DFT results

Al2PSb (R3m), at 4 GPa
functional: PET-MAD-S 1.6 (machine-learned potential)
atomic volume: 23.4 A^3/atom

Ba2ZnWO6 (Fm-3m)
functional: GGA-PBEsol
atomic volume: 13.2 A^3/atom
expt.: volume = 13.37 Å³/atom (diffraction)

tetragonal Sr2FeO2F2 (I4/mmm), uniaxial strain ∥ [110]: -2.4%
functional: GGA-PBEsol
atomic volume: 13.9 A^3/atom

cubic intermetallic ZnTiIrGa (F-43m)
functional: vdW-DF3-opt1
atomic volume: 14.2 A^3/atom

zinc telluride
functional: PET-OMat-S+D3(BJ) (machine-learned potential)
atomic volume: 28.2 A^3/atom
expt.: volume = 28.22 Å³/atom (diffraction)

tetragonal intermetallic MgZr3 (I4/mmm), (001) biaxial strain, ε = +0.75%
functional: GGA-PBEsol
atomic volume: 21.8 A^3/atom

triclinic ordered Al2Se2.5S0.5 (P1)
functional: PET-OMAD-S+D3(BJ) (machine-learned potential)
atomic volume: 22.6 A^3/atom

Ca3AlO (Pm-3m), -1% uniaxial strain along [110]
functional: LDA
remark: doubtful: the k-mesh, or the interpolation on it, may be too coarse
atomic volume: 21.3 A^3/atom